Calculated properties

We ran r2SCAN+rVV10, with independent particles on HgTe (space group #216) and found that its film extinction coefficient at 365 nm is 1.36 and its index of refraction of the film at 365 nm is 2.64.
When AlCdSbTe (space group #31) is calculated with HSE06, the computed band gap is 1.84 eV.
We ran Boltzmann equation in PET-MAD, on a structure that the potential relaxed and DFT didn't on AlCa$_{3}$N$_{3}$ (space group #14) (temperature: 300, grain: 20) and found that its ratio of coherences' conductivity κ$_{C}$ to total lattice thermal conductivity at 300 K (Boltzmann equation, machine-learned force field) is 22.31 %, its 4-phonon scattering normalised by total scattering for heat-transporting modes at 300 K (phonon Boltzmann equation, MLFF) is 5.7 %, its mean free path above which phonons carry half of the heat at 300 K (Boltzmann transport, machine-learned potential) is 18.6 nm, its lattice contribution to the a-axis thermal conductivity at 300 K (MLFF + BTE) is 3.23 W/mK, its lattice thermal conductivity along the b axis at 300 K from the Boltzmann transport equation with a machine-learning potential is 3.22 W/mK and its lattice thermal conductivity along the c axis at 300 K (BTE, MLIP) is 3.15 W/mK.
We ran r²SCAN on T2-Al$_{2}$MgC$_{2}$ and found that its optical dielectric constant calculated with r2SCAN is 7.24.
When LaYIn6 (space group P4/mmm) is calculated with r²SCAN, the mean atomic volume is 25.8 Å³/atom.
When rock-salt GaN (space group Fm-3m) is calculated with r²SCAN, the maximum directional lattice thermal conductivity at 300 K from the Boltzmann transport equation with r2SCAN is 10.82 W/mK.
When GaLiS$_{2}$ (space group #33) is calculated with HSE06, the mean atomic volume is 20.1 Å³/atom. Experimentally, it has a volume of 19.90 Å³/atom (diffraction).
We ran HSE06 on Mg3Ga2Se6 (space group R3) and found that its computed min. direct gap is 2.40 eV.
When MoIn$_{6}$O$_{12}$ (space group #148) is calculated with HSE06, the computed band gap is 3.67 eV.
When NiPdSi2 (space group Pmc21) is calculated with r2SCAN, intrinsic part, bands filled at 300 K, the unconventional spin Hall conductivity (r²SCAN, spin polarisation along the spin flow) is 96 ħ/e S/cm and the spin Hall conductivity (r2SCAN) is 81 ħ/e S/cm.
We ran r²SCAN on ScTlS$_{2}$ (space group #194) and found that its bulk modulus B$_{0}$ is 56 GPa.
We ran r²SCAN on the (110) surface of CaNdAlO4 (space group I4mm) and found that its E$_{surf}$ is 1.47 J m⁻².
When Sn3S (space group Pmm2) is calculated with r2SCAN+rVV10, the volumetric mass density is 6.07 g cm⁻³, the signed distance to the hull of all other phases (positive above) is 106 meV per atom, the E$_{coh}$ per atom is 3.49 eV per atom and the total density of states (TDOS) at E$_{F}$ is 0.34 per eV per atom.
We ran an optimally tuned hybrid (PBE-based) on AlGaN$_{2}$ (space group #156) and found that its tuned fraction of short-range exact exchange is 28.2 % and its second central moment of the Wannier function used in the tuning procedure is 1.32 Å².
When chalcopyrite ZnSiAs$_{2}$ is calculated with HSE06, the largest principal value of the lattice thermal conductivity tensor at 300 K (HSE06, phonon BTE) is 21.18 W/mK.
When Zn$_{4}$Zr$_{5}$Hf (space group #123) is calculated with r²SCAN, the volumetric mass density is 7.70 g cm⁻³, the signed distance to the hull of all other phases (positive above) is 19 meV per atom, the E$_{coh}$ per atom is 4.31 eV per atom and the total density of states (TDOS) at E$_{F}$ is 0.56 per eV per atom.
We ran r²SCAN on AlGa$_{7}$As$_{8}$ (space group #216) and found that its r2SCAN electron-phonon coupling constant λ at a doping of 0.1 holes per atom is 0.32, its logarithmic average phonon frequency ω$_{log}$ at 0.1 holes per atom in r2SCAN is 17.0 meV, its r2SCAN superconducting transition temperature from anisotropic theory with 0.1 holes per atom is 0.1 K and its superconducting critical temperature T$_{c}$ at a hole concentration of 0.1 per atom in r2SCAN is 0.1 K.
When Lu3Fe7Co2 (space group R-3m) is calculated with r²SCAN, the bulk modulus B$_{0}$ is 124 GPa.
When C40 TiSi$_{2}$ is calculated with r²SCAN, the net magnetic moment μ is 0.00 μB per atom.
When Ti$_{3}$GeO$_{8}$ (space group #21) is calculated with r2SCANh, the computed min. direct gap is 3.70 eV, the computed band gap including spin-orbit coupling is 3.69 eV, the volumetric mass density is 4.30 g cm⁻³ and the signed distance to the hull of all other phases (positive above) is 32 meV per atom.
We ran an optimally tuned hybrid on γ-Li$_{3}$PS$_{4}$ and found that its computed band gap is 5.02 eV.
When Ag2BeSiTe4 (space group I-4) is calculated with HSE06 with spin-orbit coupling where it matters, at 300 K, the m*$_{DOS}$,e (HSE06) is 0.58 m₀.
When DyRb$_{2}$P$_{5}$O$_{15}$ (space group #9) is calculated with r²SCAN, the G is 29 GPa and the Young's modulus (Y) is 76 GPa.
When Tb5As4S (space group I4/m) is calculated with r²SCAN, the volumetric mass density is 7.75 g cm⁻³, the signed distance to the hull of all other phases (positive above) is -1 meV per atom and the total density of states (TDOS) at E$_{F}$ is 0.18 per eV per atom.
We ran HSE06 with spin-orbit coupling on CaO2 (space group I4/mmm) and found that its HSE06 band gap including spin–orbit coupling is 5.07 eV and its HSE06 topological band gap is 0.00 eV.
We ran r²SCAN on Zr$_{5}$C$_{4}$O(0001) (space group #166) and found that its work function φ is 4.02 eV.
When Cd$_{3}$Te$_{2}$S (space group #36) (temperature: 900, bands: hse06, carriers: electrons, doping: 19) is calculated with perturbation theory (r2SCAN), the ε$_{∞}$ used in AMSET is 6.8.
When W$_{5}$N$_{6}$(30$\bar{3}$4) (space group #193) is calculated with r²SCAN, the work function φ is 4.36 eV.
When Ta$_{3}$HfC$_{4}$ (space group #65) (spin-orbit: if heavy) is calculated with Eliashberg theory (on r2SCAN's linear response, with PBEsol's spin-orbit correction), the r2SCAN superconducting coherence length in the clean limit, including any spin-orbit correction is 80 nm, the relative width of the superconducting gap distribution on the Fermi surface in r2SCAN, with any spin-orbit coupling correction is 39 % and the λ⟨ω²⟩ (r2SCAN, with any SOC correction) is 1222 meV².
When AlZn$_{2}$CuS$_{4}$ (space group #121) is calculated with r²SCAN, the G is 37 GPa and the Young's modulus (Y) is 96 GPa.
When ZnCu$_{2}$SiSe$_{3}$S (space group #8) is calculated with Boltzmann equation in r2SCAN, the ratio of coherence conductivity κ$_{c}$ to total lattice thermal conductivity κ$_{L}$ at 300 K (BTE with the r2SCAN functional) is 2.02 %, the ratio of maximum to minimum directional lattice thermal conductivity at 300 K from the Boltzmann transport equation with the r2SCAN functional is 1.04, the κ$_{lat}$ along the lowest-conductivity axis (T = 300 K, BTE, r²SCAN) is 5.22 W/mK, the r2SCAN Boltzmann-equation mean phonon linewidth relative to frequency at 300 K is 2.39 % and the direction-averaged lattice contribution to the thermal conductivity at 300 K from Boltzmann transport theory at the r2SCAN level is 5.29 W/mK.
When Al$_{2}$Ca$_{3}$P$_{4}$ (space group #15) is calculated with r²SCAN, the r2SCAN phonon thermal conductivity in the a direction at 300 K from Boltzmann transport theory is 2.79 W/mK, the κ$_{lat}$,b (300 K, BTE, r2SCAN) is 2.77 W/mK, the lattice contribution to the c-axis thermal conductivity at 300 K from Boltzmann transport theory at the r2SCAN level is 2.35 W/mK, the cutoff MFP giving half of the total lattice thermal conductivity at 300 K by the BTE with the r2SCAN meta-GGA is 23.9 nm, the Tr(κ$_{L}$)/3 of the isotopically pure material at 300 K (BTE, r2SCAN functional) is 2.65 W/mK and the four-phonon (4ph) share of scattering among the phonons responsible for heat transport at 300 K from the Peierls–Boltzmann equation in r2SCAN is 15.0 %.